Calculated properties

B1WC run on MgMo5Te8 (F-43m) finished: calculated smallest direct gap = 0.869 eV
DFT-PBEsol run on Mg4Ta2Pd3Ir3 (P4/mmm) (remark: without LO-TO splitting) finished: highest zone-center phonon = 339 cm-1
mBEEF run on NiTiO3 (R32) (remark: not the ground state) finished: magnetic moment = 0.40 μB/atom [experiment: NiTiO3 (R-3): saturation moment per atom 0.446 μB (in a saturating field, 1.5 K, pulsed-field magnetisation)]
DFT-r2SCAN run on A15 Nb3Sn (Pm-3n), under biaxial strain of +3% in the (001) plane finished: volume = 19.3 Å³/atom [experiment: unstrained Nb3Sn (Pm-3n): volume 18.49 Å³/atom (diffraction)]
r²SCAN0 run on SiH4 (C2/c), at 2 GPa (remark: doubtful: the result may owe much to the strain of another method's geometry) finished: reflectance at 589 nm = 6.049 %, refractive index at 589 nm = 1.652, refractive index at 193 nm = 1.882
DFT-PBEsol run on Co2Ir3NiAl6 (Pm), fixed Co2Cu3NiAl6 cell finished: density of states within about 0.4 eV of the Fermi level = 0.375 states/eV per atom, spin polarisation near the Fermi level = 7.58 %, largest spin moment on one atom = 0.361 μB
PET-OMat-S (machine-learned potential) run on W2Rh2CoAl5 (P1), P1 site ordering finished: volume = 14.1 Å³/atom
DFT-r2SCAN run on Hf2In2C (R-3m), under biaxial strain of +1.5% in the (0001) plane finished: strain normal to the (0001) plane = -0.522 %
DFT-PBEsol run on CsRb2Ag3BiSb (R3m) finished: shear modulus (Hill average) = 9.63 GPa, Young's modulus (Hill average) = 24.70 GPa, elastic constant C11 = 31.25 GPa, elastic constant C12 = 11.81 GPa, elastic constant C13 = 12.80 GPa
DFT-r2SCAN run on Ta2Ir5Co (Amm2), under biaxial strain of +0.5% in the (001) plane finished: longest distance from Co to its first shell of neighbours = 2.801 Å, strain normal to the (001) plane = -0.338 %
DFT-r2SCAN run on PuSi (Pnma) finished: formation energy = -0.74 eV/atom
rev-vdW-DF2 run on HfTi4Se5Te5 (P3m1) finished: formation energy = -0.94 eV/atom